First-principles data

Compound; Symmetry; Case; Method; Result; measured
InGa3Sb2As2; C2; -; r2SCAN+rVV10; volume 26.7 Å³/atom; -
TaNb2Bi; P4/nmm; -; r2SCAN+rVV10; "density 11.34 g/cm³; energy above competing phases 41 meV/atom; cohesive energy 6.12 eV/atom; states at Fermi level 0.70 per eV per atom"; -
Sc6WN8; Fm-3m; interstitial He atom (He_i); r2SCAN; change of the cell's net moment with one He atom added 0.00 μB; -
Sc2MnRh; Fm-3m; (210)-oriented surface; r2SCAN; surface energy 1.44 J/m2; -
Ba5NiBi3; P63/mcm; (11-22) surface; r2SCAN; work function 3.01 eV; -
CoFeN; P4mm; -; r2SCAN; calculated band gap 0.00 eV; -
LiLa2Ga2Ge2; Cmcm; -; a learned potential, on a structure that the potential relaxed and DFT didn't; "volume by a learned potential, on a structure that it relaxed and DFT didn't 22.01 Å³ per atom; formation energy by a learned potential, on a structure that it relaxed and DFT didn't -0.707 eV per atom; energy above rivals by a learned potential, on a structure that it relaxed and DFT didn't 66 meV per atom"; -
Ca5SnTe6; P-3m1; -; HSE06+D3; volume 30.6 Å³/atom; -
Ca4Cd3ZnHf8O24; P-1; -; r2SCAN; formation energy -3.20 eV/atom; -
Zr3Al; I4/mmm; -; r2SCAN; volume 21.2 Å³/atom; Zr3Al (Pm-3m): volume = 21.18 Å³/atom (diffraction)
Cd2Fe3RhO8; R-3m; -; r2SCAN+U; bulk modulus 175 GPa; -
CoPd2Pt2; R-3m; -; r2SCAN; volume 14.4 Å³/atom; -